| Formula | Symmetry | expt. | Theory | Result |
|---|---|---|---|---|
| cubic potassium tantalum oxide | Pm-3m, no. 221 | volume 12.69 Å³/atom (298 K, diffraction) | r2SCAN | average volume per atom 12.8 Å^3/atom |
| cubic Gd3InO | Pm-3m, no. 221 | - | HSE06 | computed band gap 0.00 eV |